| Crystal | Space group | System | Functional | Remark | Result | observed |
|---|---|---|---|---|---|---|
| diniobium carbide | No. 164 | Ag-for-Nb substitution (AgNb), site fraction 1/18 | HSE | - | density of states within about 0.4 eV of the Fermi level 0.270 states/eV per atom | - |
| Ti3VN4 | Cmmm | Mo substituting for V, 1 in 4 | r²SCAN | - | lattice constant a 5.946 Å; lattice constant b 8.435 Å; lattice constant c 2.981 Å; mean distance from the doped site to its 6 nearest neighbours 2.161 Å; change in volume per atom 0.953 % | - |
| PbIn2HgICl3 | No. 8 | - | LDA | doubtful: it includes the strain energy of another functional's geometry | formation energy -0.99 eV/atom | - |
| Nb3Se4 | No. 176 | P-for-Se substitution (PSe) (6-fold site), site fraction 1/24 | SOGGA11 | - | density of states within about 0.4 eV of the Fermi level 0.451 states/eV per atom | - |
| wolframite-type gallium tantalate | No. 13 | - | r²SCAN | - | computed band gap 4.09 eV | band gap = 4.61 eV (powder, diffuse reflectance) |
| WNiP | P31m | S substituting for P (3-fold site), 1 in 9 | TM | - | density of states within about 0.4 eV of the Fermi level 0.599 states/eV per atom | - |
| LaBaNO | No. 26 | - | r²SCAN0 | - | computed widest gap near the Fermi level 2.871 eV; computed gap between filled and empty levels 2.871 eV | - |
| Ni6ScP4 | No. 187 | neutral C interstitial (C_i), 33-atom host supercell | TASK | - | density of states within about 0.4 eV of the Fermi level 0.415 states/eV per atom | - |
| Nb6PtGa | I4/mmm | (100) surface, 11.9 Å film | SG4 | - | computed band gap 0.00 eV | - |
| MoTa | No. 99 | neutral N interstitial (N_i), 24-atom host supercell | TASK | - | density of states within about 0.4 eV of the Fermi level 0.489 states/eV per atom | - |
| GaPt2Mg | No. 139 | neutral missing Ga atom (VGa), 32-atom host supercell | r²SCAN | - | density of states within about 0.4 eV of the Fermi level 0.213 states/eV per atom | - |
| SrHN(100) surface | No. 107 | 9.4 Å slab | HSE12 | - | computed smallest direct gap 1.400 eV | - |
| MoNbS2Se2 | No. 156 | - | GFN1-xTB (tight binding) | doubtful: it relaxed to a cell whose proportions differ from the given one's by over 8% | density of states within about 0.4 eV of the Fermi level 0.520 states/eV per atom | - |
| Zn2PtPd3 | No. 123 | - | HSEsol | - | volume 13.9 Å³/atom | - |
| MgScPtCu | F-43m | Ga substituting for Pt, 1 in 8 | optB88-vdW | doubtful: it includes the strain energy of another functional's geometry | substitution energy 1.25 eV | - |
| SnGeTe3 | No. 162 | ultrathin sheet, 1-layer | BEEF-vdW | - | work function 5.23 eV | - |
| ZnBeTe2(010) surface | No. 33 | 8.2 Å slab | r²SCAN | - | ionization energy 5.70 eV | - |
| Al5ZnCo4(110) surface | No. 123 | 6.0 Å slab | BEEF-vdW | - | density of states within about 0.2 eV of the Fermi level 0.749 states/eV per atom | - |
| Cu5Sc | No. 191 | Zn-for-Cu substitution (ZnCu) (6-fold site), site fraction 1/30 | HISS | - | density of states within about 0.4 eV of the Fermi level 0.374 states/eV per atom | - |
| TaSrNO2 | No. 46 | - | HSE | - | onset of strong absorption (10 per μm) 3.087 eV; reflectance at 589 nm 19.77 %; refractive index at 589 nm 2.555; extinction coefficient at 589 nm 0.315; refractive index at 193 nm 2.303; extinction coefficient at 193 nm 0.896 | - |
| GaMnMg2N4(110) surface | No. 31 | 8.5 Å slab | PBEsol+DMFT | - | largest lasting moment of a d shell in the paramagnet 1.905 μB; largest instantaneous moment of a d shell 2.406 μB | - |
| Mn6CN2(11-20) surface | No. 162 | 9.4 Å slab | r²SCAN | - | net magnetic moment 1.97 μB/atom | - |
| Pd2Ta | No. 71 | Pt-for-Pd substitution (PtPd), site fraction 1/18 | HSE | - | substitution energy -0.61 eV | - |
| SnAuSb2(110) surface | No. 122 | 4.5 Å slab | TASK | - | computed band gap 0.00 eV | - |
| Na3Sr3Sb2Bi(10-10) surface | No. 189 | 14.2 Å slab | r²SCAN | - | computed band gap 0.77 eV | - |
| Ba2Zn3In4Ga | C222 | - | GGA-PBEsol | - | lattice constant a 6.545 Å; lattice constant b 6.576 Å; lattice constant c 11.46 Å | - |
| PtPdCo2 | No. 2 | - | BEEF-vdW | - | computed band gap 0.00 eV | - |
| Ni7Ti5 | No. 164 | - | HSE03 | - | density of states within about 0.4 eV of the Fermi level 0.912 states/eV per atom | - |
| Al3Ga2RuSc3 | No. 189 | - | r²SCAN | - | volume 17.6 Å³/atom | - |
| Ge3Te4(010) surface | No. 12 | 9.9 Å slab | GGA-PBEsol | - | density of states within about 0.2 eV of the Fermi level 0.430 states/eV per atom | - |
| ZnAgMn | No. 129 | - | LDA | - | density of states within about 0.2 eV of the Fermi level 0.562 states/eV per atom | - |
| FeScSi | No. 129 | - | HSE | - | density of states within about 0.4 eV of the Fermi level 0.462 states/eV per atom | - |